Q: What does r2SCAN+rVV10 give for Cu2MgSiSeS3 (space group #31)?
A: The net magnetic moment μ is 0.00 μB/atom.

Task: estimate the r2SCAN+rVV10 result for Ba6NiAg2 (space group Amm2) (remark: the magnetic order is undecided).
Answer: net magnetic moment μ 0.08 μB/atom

Task: estimate the r2SCAN+rVV10 result for La3SbTe3 (space group #11).
Answer: ρ 5.63 g cm⁻³, energy relative to competing phases 121 meV atom⁻¹ and E_coh per atom 4.97 eV atom⁻¹

Q: What does r2SCAN, over all directions give for Ga2Te5 (digallium pentatelluride) (space group #12)?
A: The electron band mass is 0.75 mₑ.

Q: What does DFT-r2SCAN give for Ca3CdO4 (space group #221)?
A: The bulk modulus is 123 GPa.

Q: What does DFT-r2SCAN give for SrRh2P2 (space group #139)?
A: The ρ is 6.40 g cm⁻³, the energy relative to competing phases is 50 meV atom⁻¹, the E_coh per atom is 4.94 eV atom⁻¹ and the D(EF) is 0.56 per eV per atom.

Q: What does DFT-r2SCAN give for hexagonal perovskite barium nickelate?
A: The net magnetic moment μ is 0.00 μB/atom.

Task: estimate the HSE06+D3 result for K3Sb (space group P63/mmc).
Answer: enthalpy of formation -0.51 eV atom⁻¹
Experimentally, it has a formation enthalpy of -180 kJ/mol (298 K, thermochemical tables).